First-principles data

Compound; Symmetry; System; experimental value; Method; Remark; Highest phonon wavenumber at q = 0 (without LO–TO splitting) [cm-1]
BaAl2; Fd-3m; -; -; r2SCAN; without LO-TO splitting; 240
monoclinic HfN8Si5; Pm; -; -; PET-OMAD-S+D3(BJ) (machine-learned potential); without LO-TO splitting; 1104
wurtzite SiGe; P63mc; -2.25% uniaxial strain along [1-100]; Si0.5Ge0.5 (diamond-type random alloy, Fd-3m): highest zone-centre phonon 490 cm⁻¹ (film, 300 K, Raman scattering); PW91; without LO-TO splitting; 408
monoclinic In3N6Sc2Y; Cm; -; -; PET-OMat-S (machine-learned potential); without LO-TO splitting; 588
MoCo8Ni; P3m1; -; -; EAM (force field); without LO-TO splitting; 314
Zr2TiSiO8; Cmm2; -; -; MACE-MPA-0 (machine-learned potential); without LO-TO splitting; 787
4H-CSi; P63mc; at 10 GPa; CSi (3-layer polytype, F-43m) at ambient pressure: highest zone-centre phonon 795 cm⁻¹ (Raman); PBEsol; "doubtful: the pseudopotential, basis or grid may have caused an error; without LO-TO splitting"; 939
tetragonal CGe2O2; I-4m2; +1% biaxial strain in the (001) plane, other dimensions held; -; PBE+D3(BJ); without LO-TO splitting; 759
tetragonal FeHfTa2; P4/mmm; -; -; PET-OMat-S (machine-learned potential); without LO-TO splitting; 202
rhombohedral AuInO2; R-3m; -; -; MACE-MPA-0 (machine-learned potential); without LO-TO splitting; 532
tetragonal ordered Hf0.75Zr0.25O2; P-42m; -; -; r2SCAN; without LO-TO splitting; 729
tetragonal AlBiSb2; P-4m2; -; -; PBEsol; without LO-TO splitting; 281
InBP2; P3m1; -; -; PBEsol; without LO-TO splitting; 700
A15 V3Si; Pm-3n; +1% biaxial strain in the (111) plane; -; PBEsol; without LO-TO splitting; 350
Bi2FeAlO6; R3; -; -; MACE-MPA-0 (machine-learned potential); "not the ground state; without LO-TO splitting"; 616
RuCo2PtSi8; R3m; -; -; PET-OMat-S (machine-learned potential); without LO-TO splitting; 367